DFT results

Task: estimate the r2SCAN+rVV10 result for SbAsSe₃ (Pnma).
Answer: formation energy -0.20 eV per atom

Q: What does r2SCAN+rVV10 give for Pd₂Cu₅ (Cmmm)?
A: The net magnetic moment is 0.00 μB per atom.

Q: What does DD-RSH-CAM with spin-orbit coupling give for Bi₃InS₆ (R3m)?
A: The computed band gap is 0.89 eV.

Task: estimate the r2SCAN result for NaBa₂InO₄ (P4/mmm).
Answer: density 5.07 g/cm³, energy above competing phases 177 meV/atom and cohesive energy 4.51 eV/atom

When AgInSnSe4 (tetragonal) is measured, the band gap is 0.94 eV.
Q: What does HSE06 give for AgInSnSe₄ (I4̄)?
A: The computed least direct gap is 1.57 eV and the computed band gap with spin-orbit coupling is 1.44 eV.

Task: estimate the r2SCAN result for Tl2Ru2O7 (Fd-3m) (remark: the magnetic order is undecided).
Answer: net magnetic moment 0.00 μB per atom

Q: What does r2SCAN+rVV10 give for CaY (R3̄m)?
A: The computed band gap is 0.00 eV.

Q: What does r2SCAN give for the NbGaGe (100) surface (Fdd2)?
A: The work function is 3.81 eV.

In the lab, LaSeF (P4/nmm) shows a band gap of 2.3 eV (powder, diffuse reflectance).
Q: What does HSE06 give for PbFCl-type LaSeF (P4/nmm)?
A: The computed least direct gap is 1.99 eV and the computed band gap with spin-orbit coupling is 1.82 eV.

Q: What does HSE06+D3 give for Au₂GeSe₂S (Cmc2₁)?
A: The formation energy is -0.03 eV per atom.

Measurements on YPt3 (Pm-3m) find a formation enthalpy of -347.6 kJ/mol, or -0.9007 eV/atom (direct synthesis calorimetry).
Q: What does r2SCAN give for L12 YPt₃ (Pm3̄m)?
A: The formation energy is -1.06 eV per atom.

Task: estimate the r2SCAN+rVV10 result for SrSn3Te4 (P4/mmm).
Answer: net magnetic moment 0.00 μB per atom

Q: What does r2SCAN give for LaCu3Zn2 (Cmcm)?
A: The volume is 16.8 Å³ per atom.

Experimentally, Zr2Fe (C16, I4/mcm) has a band gap of 0 eV (a metal, no gap).
Q: What does r2SCAN give for C16 Zr₂Fe (ISPIN = 1)?
A: The computed band gap is 0.00 eV.

Task: estimate the r2SCAN+U result for Nd₈Cr₇RhO₂₄ (P1̄) (remark: 4f moments left out).
Answer: net magnetic moment 0.07 μB per atom

Q: What does r2SCAN give for TiRu₃O₈ (Immm)?
A: The volume is 10.6 Å³ per atom.

Q: What does r2SCAN+rVV10 give for Bi₂₄CrSb₇Te₄₈ (Cm)?
A: The bulk modulus is 26 GPa.

Q: What does r2SCAN give for SrAu₂SnS₄ (I222)?
A: The density is 5.85 g/cm³, the energy above competing phases is 35 meV/atom and the cohesive energy is 3.76 eV/atom.

Task: estimate the r2SCAN result for Mg₄Zr (I4/mmm).
Answer: volume 22.2 Å³ per atom

Q: What does HSE06 give for LuCu4Rh3(SO4)8 (C2/m)?
A: The formation energy is -1.31 eV per atom.

Q: What does r2SCAN give for Ti₅S₂ (C2/c)?
A: The density is 4.72 g/cm³, the energy above competing phases is 77 meV/atom, the cohesive energy is 5.16 eV/atom and the states at Fermi level is 0.78 per eV per atom.

Task: estimate the DD-RSH-CAM with spin-orbit coupling result for IrPTe (Pbca).
Answer: computed excess of the least direct gap over the band gap by DD-RSH-CAM 0.05 eV

Measurements on ZnGa2GeN4 (alloy, P63mc) find a band gap of 3.02 eV.
Task: estimate the G0W0 with spin-orbit coupling result for ZnGa2GeN4 (Pmn21).
Answer: computed band gap 3.41 eV

Task: estimate the PBEsol result for the alpha-Ta₂C (011̄2) surface (P3̄m1).
Answer: work function 3.79 eV

Task: estimate the r2SCAN result for Co7PdSi8 (P-1) (no spin).
Answer: volume 11.8 Å³ per atom

Task: estimate the the study of doping limits (r2SCAN+rVV10, against HSE06's band edges) result for Cu₂MgSnSe₄ (I4̄).
Answer: n-type doping limit below the conduction-band bottom 0.36 eV, p-type doping limit above the valence-band top 0.16 eV and lower doping limit 0.16 eV

Task: estimate the the Bethe-Salpeter equation (on r2SCAN's bands, from HSE06's gap) result for (NS₂)₇(NTeS)(AsF₆)₈ (Cm) (gap: HSE06).
Answer: photon energy of the first bright exciton (counted from HSE06's gap) 1.15 eV

Q: What does r2SCAN give for Pb₅Bi₂S₈ (Cmcm)?
A: The volume is 26.5 Å³ per atom.

Q: What does r2SCAN give for TiTa₃B₄ (Pmm2)?
A: The volume is 11.0 Å³ per atom.

Task: estimate the r2SCAN result for the Hf₅ZrC₄ (100) surface (C2/m).
Answer: surface energy 1.69 J/m²

Q: What does r2SCAN give for Sc₁₂Co₆In (Im3̄)?
A: The formation energy is -0.22 eV per atom.

Experimentally, NaCl (Fm-3m) has a shear modulus of 14.7 GPa (polycrystal, 98% dense) and a Young's modulus of 39.96 GPa.
Task: estimate the r2SCAN result for NaCl (F-43m).
Answer: shear modulus 3 GPa and Young's modulus 8 GPa